Simulation summary

| Compound | Symmetry | Functional | Average volume per atom [Å^3/atom] | lab value |
|---|---|---|---|---|
| RbLi₂(BH₄)₃ | P6₂22 | DFT (r2SCAN) | 10.0 | - |
| Ba₃AlS₄Cl | Pnma | r2SCAN+rVV10 | 27.4 | volume = 27.31 Å³/atom (296 K, diffraction) |
| La2NiSnO6 | P21/c | r2SCAN+U | 12.9 | - |
| FeP₂O₇ | P2₁/m | r2SCAN+U | 14.1 | - |
| Hg₃Te₂Cl₂ | I2₁3 | r2SCAN+rVV10 | 28.8 | volume = 29.01 Å³/atom (diffraction) |
| La₂NiPdO₆ | R3̄ | r2SCAN+U | 12.2 | - |
| BaF4 | P21/m | DFT (r2SCAN) | 14.1 | - |
| DyTaO4 | C2/c | DFT (r2SCAN) | 12.2 | DyTaO4 (P2/c): volume = 12.36 Å³/atom (diffraction) |
| gamma′-GaSe | R3̄m | r2SCAN+rVV10 | 24.6 | GaSe (P63/mmc): volume = 24.24 Å³/atom (diffraction) |
| MnGa4 | Im-3m | DFT (r2SCAN) | 17.3 | - |
| GaS | R3m | r2SCAN+rVV10 | 21.5 | GaS (P63/mmc): volume = 21.57 Å³/atom (diffraction) |
| Bi₂MgF₁₂ | P1̄ | r2SCAN+rVV10 | 13.2 | - |